When Lu2Si2O7 (C2/m) at ambient pressure is measured, the volume is 12.51 Å³/atom (293 K, diffraction). According to r²SCAN, thortveitite-type lutetium pyrosilicate (at 3 GPa) has a volume per atom of 12.3 Å³ per atom.
According to PET-OMat-S (machine-learned potential), Al1 Au1 Sc1 [P-62c, no. 190] has a volume per atom of 18.7 Å³ per atom.
At the MACE-MPA-0+D3(BJ) (machine-learned potential) level, Al1 Hg1 Sc1 Se2 Te2 [C2, no. 5] shows a volume per atom of 30.1 Å³ per atom.
When unstrained InGaO3 (P63/mmc) is measured, the volume is 11.42 Å³/atom (diffraction). At the HSE06+D3 level, InGaO3 [Cmc21] (-1% biaxial strain in the (010) plane) shows a volume per atom of 12.6 Å³ per atom.
According to vdW-DF3-opt2, Al2PAs [P4/mmm] has a volume per atom of 17.4 Å³ per atom.
As measured, unstrained Bi1 N2 U2 (I4/mmm) has a volume of 19.37 Å³/atom (diffraction). According to GGA-PBEsol, Bi1 N2 U2 [I4/mmm, no. 139] (biaxially strained by +2.4% in the (001) plane) has a volume per atom of 18.7 Å³ per atom.
Experiment gives unstrained KCNS (Pbcm) a volume of 20.93 Å³/atom (diffraction). At the LDA level, KCNS [Pbcm] (+3% uniaxial strain along [100]) shows a volume per atom of 18.7 Å³ per atom.
According to GGA-PBEsol, NiAgCu5 [R3m] (-1% biaxial strain in the (0001) plane) has a volume per atom of 11.9 Å³ per atom.
At the rev-vdW-DF2 level, Pt4 S10 Sn1 [C2/m, no. 12] (at 6 GPa) shows a volume per atom of 17.2 Å³ per atom.
According to GGA-PBEsol, Ba1 O6 Pb1 Ti2 [Amm2, no. 38] (+1.6% [010] uniaxial strain) has a volume per atom of 12.6 Å³ per atom.
According to SevenNet-0 (machine-learned potential), Ca2 Li1 O6 Ru1 [I4/m, no. 87] has a volume per atom of 11.4 Å³ per atom.
According to HSE, Bi1 P1 S1 Sr4 [I4mm, no. 107] has a volume per atom of 35.3 Å³ per atom.